{"compound": "NiTa2O6", "space_group": "P-1", "method": "r²SCAN", "net spin moment [μ_B/atom]": 0.22}
{"compound": "monoclinic Ba2Mn2CoF10", "space_group": "C2/m", "method": "PBE+U", "net spin moment [μ_B/atom]": 0.00}
{"compound": "rhombohedral BaMnO2", "space_group": "R-3m", "method": "GGA-PBE", "net spin moment [μ_B/atom]": 1.25}
{"compound": "CoMoS2Se2", "system": "sheet, +3% uniaxial strain in its plane, at right angles to a shortest lattice vector, other dimensions held", "method": "GGA-PBE", "net spin moment [μ_B/atom]": 0.16}
{"compound": "GdNi", "space_group": "Cmcm", "system": "-3.6% uniaxial strain along [001], other dimensions held", "method": "GGA-PBE", "net spin moment [μ_B/atom]": 3.62, "observed": "unstrained GdNi (Cmcm): saturation moment per atom = 3.7 μB (bulk magnetization)"}
{"compound": "NiAs-type chromium monotelluride", "space_group": "P6_3/mmc", "system": "+2.25% shear strain between [11-20] and [0001]", "method": "GGA-PBE", "net spin moment [μ_B/atom]": 1.92, "observed": "unstrained CrTe (P63/mmc): saturation moment per atom = 1.25 μB (0 K)"}
{"compound": "NiAs-type iron selenide", "system": "-1.5% biaxial strain in the (0001) plane", "method": "GGA-PBE", "net spin moment [μ_B/atom]": 1.11}
{"compound": "trigonal VMoSe2Te2", "space_group": "P3m1", "system": "on the lattice of WMoSe2Te2", "method": "vdW-DF-cx", "net spin moment [μ_B/atom]": 0.14}
{"compound": "monoclinic Mn3Zn5O8", "space_group": "Cm", "method": "PBE+U", "net spin moment [μ_B/atom]": 0.31}
{"compound": "hexagonal Rh6PtNi", "space_group": "P-6m2", "method": "GGA-PBEsol", "net spin moment [μ_B/atom]": 0.33}
{"compound": "KMnP", "space_group": "P4/nmm", "system": "+1.5% biaxial strain in the (001) plane", "method": "DFT-LDA", "remark": "not the ground state", "net spin moment [μ_B/atom]": 0.53}
{"compound": "HfCo5NiGe6", "space_group": "Cmm2", "system": "at 10 GPa", "method": "WC", "net spin moment [μ_B/atom]": 0.00}
{"compound": "rhombohedral Cr2BiCo3O8", "space_group": "R-3m", "method": "PBE+U", "net spin moment [μ_B/atom]": 0.29}
{"compound": "Mn2PAsS6", "system": "sheet", "method": "GGA-PBE", "net spin moment [μ_B/atom]": 0.40}
{"compound": "orthorhombic Fe4ZnB4Si", "space_group": "Cmmm", "system": "spins alternating (001) planes", "method": "GGA-PBEsol", "net spin moment [μ_B/atom]": 0.00}
{"compound": "trigonal MnZnOS", "space_group": "P3m1", "system": "-0.75% uniaxial strain along [0001]", "method": "PBE+U", "net spin moment [μ_B/atom]": 1.25}
{"compound": "tetragonal MnFePt6", "space_group": "P4/mmm", "method": "GGA-PBEsol", "net spin moment [μ_B/atom]": 1.11}
{"compound": "Li7Mn4CoO12", "space_group": "C2", "system": "+1% biaxial strain in the (001) plane", "method": "DFT-LDA", "remark": "not the ground state", "net spin moment [μ_B/atom]": 0.56}
{"compound": "orthorhombic Mn2CoNi", "space_group": "Pmmm", "method": "PW91", "remark": "not the ground state", "net spin moment [μ_B/atom]": 0.66}
{"compound": "tetragonal CoCrSbO6", "space_group": "P4_2nm", "method": "PBE+U", "net spin moment [μ_B/atom]": 0.22}
{"compound": "orthorhombic Mn3CuAu2Sn2", "space_group": "Amm2", "system": "-1% uniaxial strain along [100]", "method": "vdW-DF-C09", "net spin moment [μ_B/atom]": 1.17}
{"compound": "trigonal LaFe3O6", "space_group": "P3m1", "method": "HSE", "remark": "not the ground state", "net spin moment [μ_B/atom]": 1.50}
{"compound": "Li4TlCrO4", "space_group": "Fmm2", "method": "r²SCAN", "net spin moment [μ_B/atom]": 0.30}
{"compound": "tetragonal FePt2Pd", "space_group": "P4/mmm", "method": "DFT-LDA", "remark": "not the ground state", "net spin moment [μ_B/atom]": 1.07}
{"compound": "orthorhombic Fe4S3F5", "space_group": "Cmcm", "method": "GGA-PBEsol", "remark": "not the ground state", "net spin moment [μ_B/atom]": 1.24}
{"compound": "stannite copper manganese tin sulfide", "system": "+1.5% biaxial strain in the (001) plane", "method": "GGA-PBEsol", "net spin moment [μ_B/atom]": 0.60, "observed": "unstrained Cu2MnSnS4 (I-42m): saturation moment per atom = 0.5875 μB (in a saturating field, 1.4 K, vibrating-sample magnetometry)"}
{"compound": "cubic MnGa4", "space_group": "Im-3m", "system": "+1.5% uniaxial strain along [111]", "method": "GGA-PBE", "net spin moment [μ_B/atom]": 0.00}
{"compound": "CsMnI3", "space_group": "P63/mmc", "system": "-3.6% biaxial strain in the (0001) plane", "method": "GGA-PBE", "net spin moment [μ_B/atom]": 0.00}
{"compound": "cubic potassium hexachlororhenate", "method": "GGA-PBEsol", "remark": "not the ground state", "net spin moment [μ_B/atom]": 0.33}
{"compound": "antiperovskite Co3SnC", "method": "GGA-PBEsol", "net spin moment [μ_B/atom]": 0.29}
{"compound": "monoclinic Ag2CoSnO4", "space_group": "C2/m", "system": "spins ferromagnetic", "method": "HSE03", "net spin moment [μ_B/atom]": 0.38}
{"compound": "rhombohedral CoNi2WO6", "space_group": "R3", "system": "at 2 GPa", "method": "PBEsol+U", "net spin moment [μ_B/atom]": 0.30}